[r2SCAN] BiAgO3 (R-3), +2.4% uniaxial strain along [0001]: volume per atom = 14.9 Å³/atom; vs lab value: unstrained BiAgO3 (R-3): volume = 14.81 Å³/atom (diffraction)
[PBEsol] hcp Hf (P63/mmc): DOS within ~0.2 eV of EF = 0.790 states/eV per atom, mean Fermi velocity ⟨vF⟩ = 3.952 10⁵ m/s
[GFN1-xTB (tight binding)] ordered W0.5Mo0.5S2, 2D form, +1.5% biaxial strain in its plane: elastic strain energy = 5.084 meV atom⁻¹, average in-plane stress (tensile positive) = 1.740 N/m
[PBE+U] CrAgCsF6 (Imma): largest local spin magnetic moment μ_spin = 2.870 μB
[PBEsol] Co2Si (P63/mmc): DOS within ~0.2 eV of EF = 0.924 states/eV per atom
[PBE] Al2GaPAs2 (I-4m2): E_f = -0.48 eV per atom
[SevenNet-0 (machine-learned potential)] rhombohedral ScCuO2: E_f = -2.41 eV per atom
[CHGNet 0.3.0 (machine-learned potential)] VGaO4 (Cmmm): K0 = 155 GPa